r2SCAN+rVV10 predicts that SrSc₂O₄ (Cmcm) has a theoretical lowest direct band-gap energy E_dir of 3.389 eV. DD-r2SCANH predicts that Na₃TaSSe₃ (R3m) has a theoretical lowest direct band-gap energy E_dir of 5.847 eV. r²SCAN predicts that beta-WO₃ (Pbcn) (at 3 gigapascals) (remark: doubtful: two programs disagree under PBEsol) has a theoretical lowest direct band-gap energy E_dir of 1.984 eV. In the lab, WO3 (P21/c) at ambient pressure shows a smallest direct gap of 3.5 eV (direct optical gap, photoelectrochemical). RS-DDH predicts that tilasite (CaMgAsO₄F) has a theoretical lowest direct band-gap energy E_dir of 8.026 eV. MN12-SX gives Sc₂In₂YN₅ (R-3m) a theoretical lowest direct band-gap energy E_dir of 2.257 eV. HSE gives Rb₂MgH₄ (I4/mmm) (in the unit cell of Cs₂MgH₄) a theoretical lowest direct band-gap energy E_dir of 4.359 eV. MN12-SX predicts that RuO4 (I-42m) (at 6 GPa) has a theoretical lowest direct band-gap energy E_dir of 3.704 eV. HSE predicts that Sr₄OSe₃ (Pmmm) has a theoretical lowest direct band-gap energy E_dir of 2.777 eV. r²SCAN predicts that Cs₃F₂Cl (P-3m1) has a theoretical lowest direct band-gap energy E_dir of 5.575 eV. PBEsol+U gives CaZrO₃ (R-3) a theoretical lowest direct band-gap energy E_dir of 4.809 eV. DD-r2SCANH gives AlGaSb₂O₈ (P2) a theoretical lowest direct band-gap energy E_dir of 4.939 eV. HSE predicts that SnSi₅C₆ (P3m1) has a theoretical lowest direct band-gap energy E_dir of 3.425 eV. DD-r2SCANH predicts that SnSi₃O₈ (Cmmm) (in the unit cell of GeSi₃O₈) has a theoretical lowest direct band-gap energy E_dir of 8.338 eV. HSE predicts that PbO (Pnma) (at 1 gigapascals) has a theoretical lowest direct band-gap energy E_dir of 2.680 eV. Experimentally, PbO (P4/nmm) at ambient pressure has a smallest direct gap of 2.84 eV (300 K, optical absorption). SOGGA predicts that Hg₃NBr₃ (Pm) has a theoretical lowest direct band-gap energy E_dir of 0.381 eV. QSGW gives IO₂F (Cc) (under biaxial strain of +3% in the (010) plane) a theoretical lowest direct band-gap energy E_dir of 5.051 eV. HSE predicts that ScGaY₂N₄ (Cmmm) has a theoretical lowest direct band-gap energy E_dir of 1.695 eV. DSH gives AlPTeSe₃ (P1) a theoretical lowest direct band-gap energy E_dir of 2.222 eV. HSE predicts that Ge₂P₂Te₅ (P-3m1) (in the unit cell of Ge₂As₂Te₅) has a theoretical lowest direct band-gap energy E_dir of 0.490 eV. HSE predicts that Ba2BiSbO6 (R-3) (-1% biaxial strain in the (0001) plane) has a theoretical lowest direct band-gap energy E_dir of 4.002 eV. TASK gives tetragonal perovskite PbTiO₃ (+3% biaxial strain in (100), no Poisson relaxation) a theoretical lowest direct band-gap energy E_dir of 3.726 eV. HSE gives Cu4Hg2SiGeS8 (Pm) (+1% uniaxial strain along [100]) a theoretical lowest direct band-gap energy E_dir of 1.454 eV, an E(ε) − E(0) of 0.723 meV atom⁻¹ and a uniaxial stress (tension positive) of 1.165 GPa. DD-r2SCANH gives GaAl₂P₂Sb (I-4m2) (+3% biaxial strain in (001), no Poisson relaxation) a theoretical lowest direct band-gap energy E_dir of 1.781 eV. BLYP gives Cs₂RbIrO₆ (Fm-3m) a theoretical lowest direct band-gap energy E_dir of 0.670 eV. LDA gives MgAg₂SiTe₄ (I-42m) a theoretical lowest direct band-gap energy E_dir of 0.423 eV. mBJ predicts that NaClF (I4/mmm) has a theoretical lowest direct band-gap energy E_dir of 4.080 eV. DD-RSH-CAM predicts that AsSI (P2₁/m) has a theoretical lowest direct band-gap energy E_dir of 2.250 eV. HSE predicts that Al₃B₂As₅ (R3m) (in the unit cell of Al₃B₂P₅) has a theoretical lowest direct band-gap energy E_dir of 1.734 eV. HSE gives GaAl₂N₃ (P3m1) (at 4.5 gigapascals) a theoretical lowest direct band-gap energy E_dir of 4.512 eV. Experiment gives GaAl2N3 (alloy, P63mc) a band gap of 4.87 eV (film, optical transmittance and reflectance). r²SCAN predicts that CsLiCu₂Br₄ (I222) (uniaxial strain ε = +1% along [100]) has a theoretical lowest direct band-gap energy E_dir of 3.057 eV. HSE06+D3 gives antimonselite (Sb₂Se₃) (uniaxial strain ε = -1% along [001]) a theoretical lowest direct band-gap energy E_dir of 1.405 eV, an E(ε) − E(0) of 0.294 meV atom⁻¹ and a uniaxial stress (tension positive) of -0.305 GPa. Experiment gives unstrained Sb2Se3 (orthorhombic, Pnma) a smallest direct gap of 1.17 eV (298 K). GGA-PBEsol gives YSc₂InN₄ (Pmmm) (+2.25% biaxial strain in (010), no Poisson relaxation) a theoretical lowest direct band-gap energy E_dir of 0.640 eV.